Calculated properties

According to r²SCAN ΔSCF, a Zn atom (neighbours O at 1.90, 1.95, 2.03 and 2.05 Å; nearest metal In at 2.97 Å; 2.39 Å from the defect) at interstitial H (charge +1; as a hydroxyl; nearest metals Zn at 2.4 Å, Zn at 2.4 Å, In at 2.5 Å, Ga at 2.6 Å and Ga at 2.9 Å) in amorphous InGaZnO4 generated with a cooling rate of 3 K/ps (remark: not checked against measurements; a learned potential made the glass; includes a lasting rearrangement of the glass; without the cell's charged background, about 0.2 eV higher per unit of positive charge) has a Zn 2p chemical shift in binding energy, referenced to the average of all Zn sites in the defect-free film of 0.02 eV.

According to PBEsol ΔSCF on r²SCAN+rVV10 geometries, a C atom (in CF2; bonded to 2 F, and to Ta of the surface) of reacted CF4 (split into CF2 (on Ta) and 2 × F (on Ta)) on distorted, bare (100) slab of cubic TaN (adsorption density 0.65 nm⁻²) (remark: not checked against measurements; the thin slab distorts; the surface is metastable, as it has a lower form; the slab is probably too thin, so it may be 0.4 eV off; other products may be lower) has a work-function-corrected C 1s binding energy shift vs. C with 4 bonded F neighbours in CF4 vapour (Φ of the adsorbate-free surface added) of -11.63 eV.

According to DFT-PBEsol, the band of the O-H stretch of OH bonded to Si (2 modes per cell) at the reacting site before the step O-H* + SiH3(NiPr2) → O-SiH3* + HNiPr2 on amorphous SiO2 surface carrying 4.1 × 10¹⁴ OH/cm² (A_cell = 1.5 nm²) (remark: one small patch, and a learned potential made the glass) has an average interatomic distance in the bonds that stretch of 0.970 Å.

At the transition-state theory on ωB97M-V//r²SCAN+rVV10 level, the reaction N-H* + HfCp(NMe2)3 → N-Hf(C5H5)(NMe2)2* + HNMe2 (HfCp(NMe2)3 = (cyclopentadienyl)tris(dimethylamido)hafnium) at a full inhibitor layer of benzotriazole (bound by benzotriazole + NH2* → C6H4N3* + NH3; 3.4 per nm²) on NH2/NH-terminated amorphous Si3N4 (4.3 NH2/nm², 4.3 NH/nm²) (surface cell area 1.16 nm², p = 10 Pa) (remark: not checked against measurements; from a constrained structure, not a true saddle; its edge-sharing tetrahedra may be unusually reactive; one patch of a glass that a learned potential made; the final products' energy is unknown; the slab has a lower form; with estimated vibrations) shows a log10 of the net turnover frequency in s⁻¹ at 150 °C, neglecting competing reactions of -57.3, a log10 of the net turnover frequency in s⁻¹ at 250 °C, neglecting competing reactions of -47.2 and a log10 of the net turnover frequency in s⁻¹ at 350 °C, neglecting competing reactions of -40.3.

At the ωB97M-V/SMD//B3LYP-D4 level, Si-Si oxidation in the Si(SiH3)2(OH)-SiH3 silicon cluster model by H2O2(aq) (1 further explicit water, etchant at 1 mol/L, multistep oxidation) (remark: this method missed its lab check) shows a ΔG(separated reactants → reactant complex) at 25 °C of 27.9 kJ mol⁻¹, a ΔG(separated reactants → TS1) for Si-O formation with 2 H transfers at 25 °C of 117.0 kJ mol⁻¹, a ΔG of the adduct intermediate with respect to the separate reactants at 25 °C of 100.7 kJ mol⁻¹, a ΔG(TS2) vs. separated reactants (Si–O forming, Si–Si and O–O breaking, 2 H transfers, 25 °C) of 123.0 kJ mol⁻¹ and a G(product complex) − G(separated reactants) at 25 °C of -499.8 kJ mol⁻¹.

At the DFT-r2SCAN level, an Ag substitutional on Ti (Ag_Ti) in cubic TiN [Fm-3m, cubic] (remark: not checked against measurements) shows an Ag impurity formation energy, referenced to bulk Ag and bulk Ti of 6.69 eV.

According to PBEsol (partly with r²SCAN force constants) + T-matrix and Boltzmann transport, a C substitutional on O (C_O) in α-Ga2O3 (charge state +4, off-site C (interstitial–vacancy-like), free-carrier scattering neglected, defect concentration 1×10²⁰ cm⁻³, directionally averaged) (remark: the same calculation in r2SCAN missed its lab check on dopants that give free carriers) has a LTC at 300 K with the defect modelled solely by its mass difference ΔM of 15.2 W/m-K.

At the r²SCAN + SOC level, orthorhombic YRhGe [Pnma, orthorhombic] (DFT-r2SCAN optimised structure, b_0 < a_0 < c_0) shows a ballistic conductance per unit area across the (111) plane of 0.357 ×10¹⁵ S/m².

At the HSE06 on r²SCAN geometries level, an In atom (bonded to 6 O; 2.82 Å from the defect) at interstitial H (charge -1; as H on metal; nearest metals In at 1.8 Å, In at 2.1 Å, In at 2.8 Å, In at 2.8 Å and In at 2.8 Å) in amorphous InGaZnO_x (In/Ga/Zn molar ratio 10/1/1) (remark: such values missed their lab check, which had only other elements; a learned potential made the glass; usually not the lowest form at this charge) shows a C_Q(¹¹⁵In) of 132 MHz.

At the harmonic transition-state theory on rev-vdW-DF2 level, *CH2C + *O → *CHC + *OH on Mo(111) (remark: this method missed its lab check on barriers) shows a 200 °C forward rate constant per site at unit coverages, log10(k/s⁻¹) of 4.5, a 300 °C forward rate constant per site at unit coverages, log10(k/s⁻¹) of 5.9, a 400 °C forward rate constant per site at unit coverages, log10(k/s⁻¹) of 6.9 and a log₁₀(k_−1/s⁻¹), reverse step, per site with θ = 1 for each reacting adsorbate, T = 300 °C of 4.9.

At the rev-vdW-DF2 level, a 6-atom Sb cluster on bare monoclinic HfO2(-111) (lowest form found, unreacted with the surface) (remark: the same calculation in r2SCAN+rVV10 missed its lab check; a larger cell may hold a lower, longer shape) shows an island binding energy per atom with respect to well-separated adatoms (> 0 if bound) of 1.42 eV, an E_detach (one atom to an isolated adatom) of 2.19 eV, an E_bind per atom, free-atom reference (positive = stable) of 2.66 eV, a fragmentation energy, N → 4 + 2 atoms, both fragments adsorbed of 0.96 eV and a fragmentation energy, N → 3 + 3 atoms, both fragments adsorbed of 0.99 eV.

According to rev-vdW-DF2, the (001) facet of orthorhombic IrSi [Pnma, orthorhombic] (outer planes as cut: Ir/Ir/Si/Si at depths of 0.0/0.6/1.4/2.3 Å, axes: 5.6 × 3.3 × 6.3 Å) (remark: not checked against measurements) has a work function of 5.1 eV. When IrSi (Pnma) is measured, the work function is 5.08 eV (photoemission in UHV).

According to rev-vdW-DF2, In_Rh in Rh(111) (site depth 4.3 Å) has a signed vertical distance of In above the clean slab's top atoms of -4.31 Å, an off-site displacement of In of 0.02 Å, a nearest-neighbor In–Rh distance of 2.72 Å, a net Bader charge of In of 0.72 e and a largest host-lattice atomic displacement u_max of 0.11 Å.

According to DFT-r2SCAN, In interstitial migration in 3C-SiC [F-43m, cubic] (path: the lowest for long-range travel, charge +3) (remark: not checked against measurements) has a migration energy of 3.59 eV, a pressure derivative of the migration barrier, dE_m/dP of 2.5 Å3, a biaxial strain sensitivity of the activation energy for migration, (001) plane, tension positive, signed minimum over orientations of -143 meV/%, a strain derivative of the migration barrier for biaxial strain in the (001) plane (tensile positive), maximum over orientations of -1 meV/%, a smallest signed change in migration barrier per unit tensile strain over all orientations, uniaxial stress along [110] of -182 meV/% and an upper limit over orientations of the slope of hopping barrier versus tensile strain, uniaxial loading along [110] of 76 meV/%.

According to DFT-r2SCAN, the intrinsic stacking fault lying in the (111) plane of random substitutional fcc Cu0.667Zn0.333 (without solute segregation) (remark: rough) has a dilation normal to the fault plane of -0.02 Å.

According to CCSD(T)//PBE0-D3(BJ), the gas-phase reaction V(NtBu)I3 → V(NtBu)I2 + I (remark: the program warned about an electronic state) has a bond dissociation enthalpy at 298 K of 221.8 kJ mol⁻¹.

According to PBEsol ΔSCF on r²SCAN+rVV10 geometries, a Cl atom (bonded to Hf; one of 4 alike) of intact adsorbed HfCl4 on AlN(10-10) with one OH on each surface Al atom and one H on each surface N atom (adsorption density 1.08 nm⁻²) (remark: its lab check passed, but had no case like this; the surface is metastable, as it has a lower form) has a Cl 2p3/2 binding energy (referenced to the vacuum level of the adsorbate-free surface, calibrated to one measured line) of 203.19 eV.

According to PBEsol on r²SCAN geometries, Ru diffusion via vacancies in hexagonal WC [P-6m2, hexagonal] (W-substitutional, in a pair with V_W, rich limits at Δμ_i = 0 or zero vacancy formation energy, whichever is reached first, without other compounds) (remark: the same calculation in r2SCAN missed its lab check; diffusion in real samples may be far faster) has a diffusion activation energy at the equilibrium vacancy concentration under W-rich conditions of 10.68 eV and a diffusion activation energy at the equilibrium vacancy concentration under C-rich conditions of 10.19 eV.

According to HSE06 on r²SCAN geometries, an O atom (bonded to 3 In and 1 Ga; 2.52 Å from the defect) at interstitial H (charge -1; as H on metal; nearest metals Ga at 1.8 Å, In at 2.0 Å, Zn at 2.4 Å, In at 2.5 Å and Ga at 2.8 Å) in amorphous In-Ga-Zn oxide (In:Ga:Zn = 3:2:1) (remark: such values missed their lab check; a learned potential made the glass; usually not the lowest form at this charge; includes a lasting rearrangement of the glass) has a ¹⁷O QCC (C_Q) of 2.26 MHz.

At the rev-vdW-DF2//r²SCAN+rVV10 level, an inhibitor layer of methoxytrimethylsilane (bound by SiMe3(OMe) + H* → SiC3H9* + CH4O) on non-crystalline Al2O3 with 7.2 surface OH groups per square nanometer (slab cell with a surface area of 1.11 nm²) (remark: r2SCAN+rVV10 missed its lab check on layers' densities and losses; one patch of a glass that a learned potential made; sensitive to the site; the slab has a lower form; this layer may not form) shows a differential adsorption reaction energy per molecule, 0 → 0.9 molecules/nm² (negative = exothermic) of -0.46 eV, a differential adsorption reaction energy per molecule, 0.9 → 1.8 molecules/nm² (negative = exothermic) of -0.49 eV, a differential adsorption reaction energy per molecule, 1.8 → 2.7 molecules/nm² (negative = exothermic) of -0.33 eV and a differential adsorption reaction energy per molecule, 2.7 → 3.6 molecules/nm² (negative = exothermic) of 0.36 eV.

According to HSE06 (partly with r²SCAN force constants) + T-matrix and Boltzmann transport, a P substitutional on In (P_In) in zinc-blende InAs [F-43m, cubic] (charge state +2, free-carrier scattering neglected, defect concentration 1 × 10²⁰ cm⁻³, T = 300 K, RTA) (remark: the same calculation in r2SCAN missed its lab check on dopants that give free carriers; the defect's scattering is probably a little low) has a frequency below which phonons carry 50% of the heat of 0.98 THz and a phonon mean free path (MFP) at which cumulative κ reaches 50% of the total of 500 nm.

At the PBE0-D3(BJ) level, the gas-phase reaction TeHEt → TeH2 + C2H4 (remark: not checked against measurements) shows a single-step enthalpy barrier at 298 K of 206.2 kJ mol⁻¹ and a S_TS − S_reactants at 298 K and 1 bar, single step of 26 J/(mol K).

According to r²SCAN-D4//PBE0-D3(BJ), the gas-phase reaction HMe-amd → CH3NCCH2 + CH3NH2 (HMe-amd: N,N'-dimethylacetamidine) (remark: not checked against measurements) has a heat of reaction, ΔH, at 298 K of 149.5 kJ mol⁻¹.

At the scalar-relativistic MP2 level, an isolated Cl⁰–Cr⁰ atom pair (ΔE = E_pair − ΣE_atom, lowest electronic state identified) (remark: not checked against measurements) shows an interaction potential at an internuclear distance of 0.2 Å of 7853.7 eV, an interaction potential at an internuclear distance of 0.25 Å of 5009.2 eV, an interaction potential at an internuclear distance of 0.3 Å of 3283.7 eV, an interaction potential at an internuclear distance of 0.35 Å of 2239.2 eV, an interaction potential at an internuclear distance of 0.4 Å of 1575.6 eV and an interaction potential at an internuclear distance of 0.45 Å of 1137.0 eV.

At the LDA on rescaled PBEsol geometries level, the (557) facet of cubic Ir [Fm-3m, cubic] (non-reconstructed, misoriented from the (111) plane) (remark: not checked against measurements) shows a surface energy of 3.1 J m-2.

At the r²SCAN+rVV10 level, single Ru atom on free-standing monolayer 1H-WSe2 with one Se of the top layer substituted by O (adatom site after deposition from below) (remark: this method missed its lab check) shows a Δz from the sheet mid-plane (positive upward) of -2.79 Å.

According to r²SCAN+rVV10, t-phase Hf0.5Zr0.5O2 (space group P42/nmc) with 6.25 cation% Si (Hf15Zr15Si2O64 SQS supercell, one configuration, matched to the polar phase's (001) plane at -2% biaxial strain, own lowest-energy orientation) (remark: the tetragonal cell is distorted, and is tetragonal only on average) has a ρ of 7.985 g/cm^3 and an effective frequency of the polar lattice vibrations of 288 cm⁻¹.

At the a mean-field microkinetic model on rev-vdW-DF2 (worse than guessing on published processes) level, the thermal ALD process for Mo3Si with MoCl4 as the first precursor and SiH2I2 as the second reactant on Si-terminated Mo3Si(110) (doses: 10 Pa for 2 s then 100 Pa for 10 s, with 5 s purges) (remark: this model missed its lab check; some by-products' volatility is assumed; by-products leave only because the model's crowding weakens their binding; self-limited growth, off the film's composition; the amount may depend on the film's assumed reach) shows a net Mo gain per ALD cycle at a substrate temperature of 200 °C of 16 atoms/nm², a net Si gain per ALD cycle at a substrate temperature of 200 °C of 32 atoms/nm², a net Mo gain per ALD cycle at a substrate temperature of 300 °C of 23 atoms/nm², a net Si gain per ALD cycle at a substrate temperature of 300 °C of 46 atoms/nm², a net Mo gain per ALD cycle at a substrate temperature of 400 °C of 22 atoms/nm² and a net Si gain per ALD cycle at a substrate temperature of 400 °C of 45 atoms/nm².

At the ωB97X-D3(BJ) level, gaseous OMCTS (name: octamethylcyclotetrasiloxane) shows a lowest net charge of one CH3 group from Hirshfeld population analysis of -0.08 e, a highest sum of Hirshfeld atomic charges within one CH3 group of -0.07 e, a q_Hirshfeld per Si atom of 0.50 e and a q_Hirshfeld per O atom of -0.35 e.

According to rev-vdW-DF2, adsorbed SiH2Cl on Si-terminated NbSi2(10-12) carrying 5.2 pre-adsorbed I per nm² (lateral cell area: 1.53 nm²) (remark: this method missed its lab check on clean surfaces) has a formation energy taking SiH4(g), HCl(g) and H2(g) as reference states of -1.40 eV and a coverage-induced change in adsorption energy from the clean surface (positive if weaker) of 0.39 eV.

At the PBEsol + Landauer transport level, hcp Ru asymmetric 70° GB (10 -6 -4 1)/(8 -6 -2 -9) with interstitial N (site 3 of 130, sorted from most to least stable with an ML potential, 0.99 solute atoms nm⁻²) (remark: the same calculation in r2SCAN missed its lab check on pure metals' clean boundaries) shows an excess specific resistance relative to the clean boundary of 0.030 fΩ m², a specific resistance of 0.793 fΩ m², a mean electron reflectivity seen from the (10 -6 -4 1) grain of 52.6 %, a mean electron reflectivity seen from the (8 -6 -2 -9) grain of 58.3 % and a Landauer conductance per unit cross-sectional area of 0.6996 ×10¹⁵ S/m².

According to DFT-HSE06, body-centered cubic Sr (r²SCAN geometry) has a ballistic conductance per unit area across the (001) plane of 0.359 ×10¹⁵ S/m², a ballistic conductance per unit area across the (110) plane of 0.340 ×10¹⁵ S/m² and a ballistic conductance per unit area across the (111) plane of 0.328 ×10¹⁵ S/m².